Calculated properties

Within rSCAN, MoRu₂Pt₂Al₄ (No. 156) (remark: doubtful: the average over energy may be far from the value at the Fermi level itself, and can even change the other way) is found to have a mean density of states in a window of roughly ±0.2 eV centred on EF of 0.669 states/eV per atom.
Within MACE-MPA-0 (machine-learned potential), lutetium phosphate (No. 180) is found to have a volume of 13.8 Å^3/atom. Measurements on LuPO4 (I41/amd) find a volume of 11.40 Å³/atom (diffraction).
rhodium trifluoride (No. 167) was studied in PBE, where its a-axis lattice constant equals 4.998 Å, its cell parameter along the c axis equals 13.77 Å, its volumetric mass density equals 5.349 g/cc and its mean nearest-neighbour (NN) spacing equals 2.004 Å. In experiments on RhF3 (R-3c), a = 4.873, c = 13.55 Å (RhF3 type).
Within HSEsol, GeBi3SbTe7 (P3m1) (remark: doubtful: the step to a band edge, which was taken from another method's bands, may not hold here) is found to have a calculated smallest direct gap of 0.568 eV.
LiSbS₃ (No. 161) was studied in PBEsol, where its volumetric mass density equals 3.778 g/cc, its mean nearest-neighbour (NN) spacing equals 2.479 Å, its a-axis lattice constant equals 6.344 Å, its cell parameter along the c axis equals 17.02 Å and its average Li-site bond length (6 nearest neighbors) equals 2.510 Å.
ordered Ti₀.₇₅Zr₀.₂₅O₂ (No. 25) was studied in PBEsol (remark: doubtful), where its effective mass of electrons equals 1.37 m_e.
ordered Sn₀.₃Si₀.₇ (No. 160) was studied in r2SCAN, where its volume equals 24.3 Å^3/atom.
Within PW91, ordered Ta₀.₂Nb₀.₈N (No. 187) is found to have a mean density of states in a window of roughly ±0.2 eV centred on EF of 0.094 states/eV per atom.
rhombohedral antimony (No. 166) was studied in PBEsol, where its volume equals 29.9 Å^3/atom. When it is measured, the volume is 30.21 Å³/atom (299 K, diffraction).
fcc copper was studied in PBEsol, where its a-axis lattice constant equals 3.562 Å, its volumetric mass density equals 9.337 g/cc, its mean nearest-neighbour (NN) spacing equals 2.519 Å, its minimum first-shell coordination distance d_min of Cu equals 2.519 Å and its first-shell Cu bond distance (max.) equals 2.519 Å. In experiments on it, a = 3.61 Å (fcc, 298 K) and the density is 8960 kg/m³, or 8.96 g/cm³ (at STP).
Within r2SCAN, Ni₂In₃ (No. 164) (under 4 GPa pressure) is found to have a mean density of states in a window of roughly ±0.2 eV centred on EF of 0.299 states/eV per atom.
Within PBE+D4, TlInP2 (R3m) (remark: without LO-TO splitting) is found to have a highest-frequency Γ mode without LO–TO splitting of 313 cm^-1.
PbLaFe₂O₆ (No. 155) was studied in HSE06, where its highest spin magnetic moment among all atomic sites equals 3.729 μ_B.
ordered Hf₀.₂₅Ti₀.₇₅O₂ (No. 6) ((001) plane strained biaxially by +1%) was studied in HSEsol, where its calculated smallest direct gap equals 4.652 eV.
Sr3TiMoO7 (I4mm) (+1% biaxial strain in the (100) plane) was studied in PET-OMat-S (machine-learned potential), where its volume equals 13.9 Å^3/atom.
magnesium silicon nitride (No. 156) was studied in WC, where its calculated smallest direct gap equals 1.471 eV. Experimentally, MgSiN2 (Pna21) has a smallest direct gap of 6.35 eV (film, optical transmittance).
HfTaMo₂Si₄ (No. 47) was studied in revPBE, where its mean density of states in a window of roughly ±0.2 eV centred on EF equals 0.577 states/eV per atom.
Within SevenNet-l3i5 (machine-learned potential), CaCdZnO₃ (No. 156) (biaxially strained by -4.5% in the (0001) plane, cell otherwise fixed) is found to have a ΔE vs. the undeformed cell of 43.03 meV per atom and a mean in-plane stress σ∥ (positive = tensile) of -10.61 GPa.
Within PBEsol, Cs₂AgCuO₂ (No. 12) (remark: without LO-TO splitting) is found to have a highest-frequency Γ mode without LO–TO splitting of 605 cm^-1.
Within PBE, ordered Hf₀.₅Zr₀.₅O₂ (No. 7) ((001) plane strained biaxially by -1.5%) is found to have a volume of 11.7 Å^3/atom.
Fe₃PtNi₃ (No. 160) was studied in EAM (force field) (remark: without LO-TO splitting), where its highest-frequency Γ mode without LO–TO splitting equals 289 cm^-1.
InAlPSb (No. 160) ((0001) plane strained biaxially by +1%) was studied in PBE, where its mean density of states in a window of roughly ±0.2 eV centred on EF equals 0.076 states/eV per atom, its ΔE vs. the undeformed cell equals 1.784 meV per atom and its mean in-plane stress σ∥ (positive = tensile) equals 1.007 GPa.
Within PET-MAD-S 1.6+D3(BJ) (machine-learned potential), ordered Sc₀.₅In₀.₅N (No. 141) is found to have an arithmetic mean of the Voigt and Reuss shear moduli of 123.7 GPa, a Young's modulus E in the Hill approximation of 307.8 GPa, a total energy with respect to the R-3m structure of 22.66 meV per atom, a Poisson's ratio νH in the Hill approximation of 0.244, a vL (polycrystal) of 7.438 km s⁻¹ and a polycrystalline shear wave velocity of 4.329 km s⁻¹.
A 2D sheet of Hf₂VSe₆ (biaxial in-plane strain ε = -1%) was studied in PBE, where its mean density of states in a window of roughly ±0.2 eV centred on EF equals 0.505 states/eV per atom, its DOS spin polarization near EF equals 81.91 %, its highest spin magnetic moment among all atomic sites equals 1.233 μ_B, its ΔE vs. the undeformed cell equals 1.860 meV per atom and its average in-plane stress σ2D (+ tensile, − compressive) equals -0.779 N/m.